Compound & Symmetry & System & Functional & Remark & Result & experimental value \\
\hline
RbLi4La & P6/mmm, no. 191 & - & PET-OMat-S (machine-learned potential) & without LO-TO splitting & ω_max(Γ) 286 cm^-1 & - \\
BaSrF2Cl2 & Imma & - & PET-MAD-S 1.6+D3(BJ) (machine-learned potential) & - & formation energy from the elements -3.70 eV atom⁻¹ & - \\
NbSeTe & Cm & neutral Se-on-Te antisite (site 1 of 3), 27-atom cell & PBE+D3(BJ) & - & average outward relaxation of the first-neighbor shell around the defect -0.009 Å; max. displacement of host atoms 0.032 Å & - \\
Ga2TeSe & P3m1, no. 156 & - & LDA & - & calculated energy gap between occupied and unoccupied states 0.154 eV & - \\
scandium orthoaluminate (ScAlO3) & C2/m, no. 12 & (100) slab, slab thickness = 10.6 Å & r²SCAN & - & ionization potential 7.68 eV & - \\
In4GaAs5 & Imm2 & (100) surface, 6.5 Å film & PBE & - & surface energy per unit area 0.49 J/m2 & - \\
In2AlGaP4 & Cm, no. 8 & - & GFN1-xTB (tight binding) & - & bulk modulus B0 71 GPa & - \\
B2 AgSc & Pm-3m, no. 221 & - & PBEsol & - & formation energy from the elements -0.30 eV atom⁻¹ & formation enthalpy -52.5 kJ/mol \\
Cd3HgZnSe5 & Cm & neutral Se vacancy (site 6 of 6), 40-atom cell, from the pure elements & PBEsol & doubtful: it relaxed to a cell whose proportions differ from the given one's by over 8% & E_f 1.70 eV & - \\
GeCr2SiTe6 & R3, no. 146 & two-dimensional (2D) nanosheet, thickness 1 layer & r2SCAN+rVV10 & - & total magnetic moment per atom 0.60 μB per atom & - \\
InGaAlAs3 & P3m1, no. 156 & (11-20) slab, slab thickness = 6.2 Å & r2SCAN+rVV10 & - & conduction band minimum below the vacuum level 4.79 eV & - \\
GeBi2Te4 & - & Br substituting for Te (next to 6 Bi) in a sheet, under +3% of biaxial strain in its plane, 25% Br & PBEsol & - & calculated energy gap between occupied and unoccupied states 0.000 eV & - \\